First-principles data

According to r2SCAN meta-GGA, ordered CuGa0.5Al0.5SSe (space group C2, #5) has a lattice constant a of 7.704 Å, a lattice constant b of 10.79 Å, a lattice constant c of 5.437 Å and a β of the conventional cell of 134.9 °.

At the r2SCAN meta-GGA level, a tin-on-gallium substitution (SnGa) (site 2 of 2) in AlAs6Ga3In2 (space group P-4m2, #115) (1 out of 6) shows a lattice constant a of 4.159 Å, a lattice constant c of 17.61 Å, a mean distance from the doped site to its 4 nearest neighbours of 2.658 Å and a change in volume per atom of 3.151 %.

At the r2SCAN meta-GGA level, Cd3S2Se4Zn3 (space group Pm, #6) shows a lattice constant a of 7.104 Å, a lattice constant b of 4.090 Å and a lattice constant c of 10.13 Å.

According to DFT (PBEsol), N4Ti4V (space group I4/m, #87) has a lattice constant a of 6.525 Å and a lattice constant c of 4.221 Å.

At the r2SCAN meta-GGA level, a chlorine-on-iodine substitution (ClI) (3-fold site) in Br2I4NbRb2 (space group C2/m, #12) (1 out of 16) shows a lattice constant a of 10.47 Å, a lattice constant b of 11.75 Å, a lattice constant c of 7.741 Å, a mean distance from the doped site to its nearest neighbour of 2.406 Å and a change in volume per atom of -0.881 %.

At the r2SCAN meta-GGA level, Ge5Si7 (space group P-4m2, #115) shows a lattice constant a of 3.912 Å and a lattice constant c of 16.55 Å.

At the r2SCAN meta-GGA level, a tellurium-on-phosphorus substitution (TeP) (site 4 of 4) in Al6AsNP4 (space group Pm, #6) (1 out of 8) shows a lattice constant a of 6.563 Å, a lattice constant b of 3.811 Å, a lattice constant c of 9.337 Å, a mean distance from the doped site to its 4 nearest neighbours of 2.614 Å and a change in volume per atom of 3.029 %.

According to r2SCAN+D3(BJ), a sulfur-on-tellurium substitution (STe) (site 1 of 3) in HfTe3 (space group P2_1/m, #11) (1 out of 24) has a lattice constant a of 5.849 Å, a lattice constant b of 3.900 Å, a lattice constant c of 10.19 Å, a mean distance from the doped site to its 4 nearest neighbours of 2.730 Å and a change in volume per atom of -0.653 %.

At the r2SCAN meta-GGA level, Zn at the B position (next to 1 C) in B6C (space group R-3m) (on 1 of 48 sublattice sites) shows a lattice constant a of 5.565 Å, a lattice constant c of 12.31 Å, a mean distance from the doped site to its nearest neighbour of 1.877 Å and a change in volume per atom of 1.291 %.

According to r2SCAN meta-GGA, a phosphorus-on-selenium substitution (PSe) (3-fold site) in LaRh6Se8 (space group R-3, #148) (1 out of 16) has a lattice constant a of 9.365 Å, a lattice constant c of 11.81 Å, a mean distance from the doped site to its 3 nearest neighbours of 2.252 Å and a change in volume per atom of -0.454 %.

According to r2SCAN meta-GGA, GeSe2 (space group I-42d, #122) has a lattice constant a of 5.950 Å and a lattice constant c of 9.540 Å. As measured, it has a = 5.731, c = 9.691 Å (powder X-ray diffraction).

At the r2SCAN meta-GGA level, LaMg4Y (space group F-43m, #216) shows a lattice constant a of 8.669 Å.

According to r2SCAN meta-GGA, MgMn2Pd5 (space group C2/m, #12) has a lattice constant a of 5.758 Å, a lattice constant b of 5.760 Å and a lattice constant c of 7.800 Å.

According to r2SCAN meta-GGA, Cu substituting for Zn in CdZnO2 (space group I-42d) (1 in 8) has a lattice constant a of 4.834 Å, a lattice constant c of 9.454 Å, a mean distance from the doped site to its 4 nearest neighbours of 1.963 Å and a change in volume per atom of -0.114 %.

According to r2SCAN meta-GGA, a sulfur-on-arsenic substitution (SAs) in AsCs3 (space group P6_3cm, #185) (1 out of 6) has a lattice constant a of 10.87 Å, a lattice constant c of 11.24 Å, a mean distance from the doped site to its 11 nearest neighbours of 3.919 Å and a change in volume per atom of 0.224 %.

According to DFT (PBEsol), Co7Cu7Ru2 (space group P3m1, #156) has a lattice constant a of 2.532 Å and a lattice constant c of 32.67 Å.

According to r2SCAN meta-GGA, a gold-on-magnesium substitution (AuMg) in chalcopyrite MgP2Si (1 out of 16) has a lattice constant a of 5.719 Å, a lattice constant c of 10.16 Å, a mean distance from the doped site to its 4 nearest neighbours of 2.470 Å and a change in volume per atom of -0.427 %.

According to r2SCAN+D3(BJ), ZrTi4Se10 (space group P-3m1) has a lattice constant a of 3.590 Å and a lattice constant c of 30.24 Å.

According to r2SCAN meta-GGA, CoCu (space group P3m1, #156) has a lattice constant a of 2.497 Å and a lattice constant c of 16.46 Å.

At the r2SCAN+rVV10 level, MoSe8VW2 (space group Pmm2, #25) shows a lattice constant a of 3.306 Å, a lattice constant b of 12.94 Å and a lattice constant c of 5.738 Å.

According to r2SCAN meta-GGA, ordered Cd0.25Hg0.5Zn0.25Te (space group P-4m2, #115) has a lattice constant a of 4.555 Å and a lattice constant c of 12.95 Å.

At the DFT (PBEsol) level, an indium-on-tellurium substitution (InTe) in F3KOTe (space group P2_1, #4) (12.5% In-doped) shows a lattice constant a of 5.976 Å, a lattice constant b of 4.780 Å, a lattice constant c of 7.798 Å, a mean distance from the doped site to its 4 nearest neighbours of 2.046 Å and a change in volume per atom of -0.446 %.

According to r2SCAN meta-GGA, a bismuth-on-tungsten substitution (BiW) in Ge2W (space group I4/mmm, #139) (1 out of 9) has a lattice constant a of 3.381 Å, a lattice constant c of 8.351 Å, a mean distance from the doped site to its 10 nearest neighbours of 2.891 Å and a change in volume per atom of 5.616 %.

At the r2SCAN meta-GGA level, a nickel-on-silicon substitution (NiSi) (9-fold site) in Si3Ta5 (space group Fmmm, #69) (1 out of 12) shows a lattice constant a of 9.210 Å, a lattice constant b of 9.208 Å, a lattice constant c of 11.90 Å, a mean distance from the doped site to its 9 nearest neighbours of 2.561 Å and a change in volume per atom of -0.121 %.